DFT results

Q: What does SCAN give for LaBiFe2O6 [R32] (at 7.5 GPa)?
A: The magnetization M is 0.8 Bohr magnetons per atom.

Q: What does DFT-PBEsol give for antiperovskite Mn$_3$GaC [Pm-3m, cubic]?
A: The magnetization M is 0.8 Bohr magnetons per atom.
Experiment gives it a saturation moment per atom of 0.6622 μB (powder, in a saturating field, 4.2 K, high-field magnetisation).

Q: What does DFT-r2SCAN give for WVSe$_2$Te$_2$ [P-6m2, hexagonal] (spins ferromagnetic)?
A: The magnetization M is 0.2 Bohr magnetons per atom.

Q: What does DFT-r2SCAN give for AgPtMnF6 [Cc]?
A: The magnetization M is 0.0 Bohr magnetons per atom.

Q: What does PBE+U give for Co8InO13 [R-3]?
A: The magnetization M is 1.0 Bohr magnetons per atom.

Task: estimate the DFT-PBE result for Mg$_4$ReN$_4$ [P-43m, cubic].
Answer: magnetization M 0.2 Bohr magnetons per atom

Q: What does DFT-PBE give for a two-dimensional (2D) nanosheet of MnBi$_2$Te$_4$?
A: The magnetization M is 0.7 Bohr magnetons per atom.

Task: estimate the DFT-r2SCAN result for full-Heusler Co$_2$ZrGa.
Answer: magnetization M 0.3 Bohr magnetons per atom

Task: estimate the DFT-PBEsol result for K$_3$VBi$_2$O$_9$ [P4/mmm, tetragonal].
Answer: magnetization M 0.0 Bohr magnetons per atom

Q: What does LDA+U give for VO$_2$ [Fm-3m, cubic]?
A: The magnetization M is 0.3 Bohr magnetons per atom.

Task: estimate the DFT-r2SCAN result for PdNi$_7$ [C2/m, monoclinic].
Answer: magnetization M 0.7 Bohr magnetons per atom

Task: estimate the RPBE result for Ba$_2$RuTaO$_6$ [Fm-3m, cubic].
Answer: magnetization M 0.1 Bohr magnetons per atom

Q: What does PBE+U give for BiMn7O12 [Cm]?
A: The magnetization M is 1.4 Bohr magnetons per atom.

Q: What does DFT (LDA) give for MnFeCo$_6$ [P4/mmm, tetragonal] (-0.8% uniaxial strain along [110])?
A: The magnetization M is 0.6 Bohr magnetons per atom.

Q: What does r²SCAN+rVV10 give for FeIr$_3$ [Pm-3m, cubic] (remark: not the ground state)?
A: The magnetization M is 0.9 Bohr magnetons per atom.

Q: What does PBE+U give for KCrAs2O7 [C2]?
A: The magnetization M is 0.3 Bohr magnetons per atom.